Calculated properties

Formula & Space group & Case & Method & Remark & top zone-centre optical mode [1/cm] & observed \\
\hline
Pb5SSe2Te2 & R3m & - & DFT (PBEsol) & without LO-TO splitting & 193 & - \\
HfTe & I4$_{1}$md & - & DFT-LDA & without LO-TO splitting & 189 & - \\
RbLiSnCl6 & P312 & -1.6% biaxial strain in the (0001) plane & r2SCAN meta-GGA & without LO-TO splitting & 327 & - \\
ZrNbSn$_{2}$Sb$_{2}$ & P4mm & on the lattice of ZrNbGe2Sb2 & r2SCAN meta-GGA & without LO-TO splitting & 279 & - \\
Cu2ZnSiSe2Te2 & Fmm2 & - & PET-OMAD-S (machine-learned potential) & without LO-TO splitting & 363 & - \\
CoGe & Pnma & -3% biaxial strain in the (010) plane & DFT (PBEsol) & without LO-TO splitting & 309 & - \\
NiCuAl & Amm2 & - & SevenNet-l3i5 (machine-learned potential) & without LO-TO splitting & 405 & - \\
TiSnTe$_{4}$ & P3m1 & +1.5% biaxial strain in the (0001) plane, other dimensions held & r2SCAN+rVV10 & without LO-TO splitting & 224 & - \\
PbLa$_{2}$SnO$_{6}$ & R3 & - & DFT (PBEsol) & without LO-TO splitting & 554 & - \\
SiO$_{2}$ & Pna2$_{1}$ & - & PET-MAD-S 1.6 (machine-learned potential) & without LO-TO splitting & 1157 & SiO2 (rutile (stishovite), P42/mnm): highest zone-centre phonon 967 cm⁻¹ (Raman scattering) \\
n = 2 Ruddlesden–Popper Sr$_{3}$Ti$_{2}$O$_{7}$ & - & +1.6% biaxial strain in the (001) plane, other dimensions held & DFT (PBEsol) & without LO-TO splitting & 674 & - \\
MoPdNi$_{2}$Ge$_{2}$ & P4mm & - & r2SCAN meta-GGA & without LO-TO splitting & 285 & - \\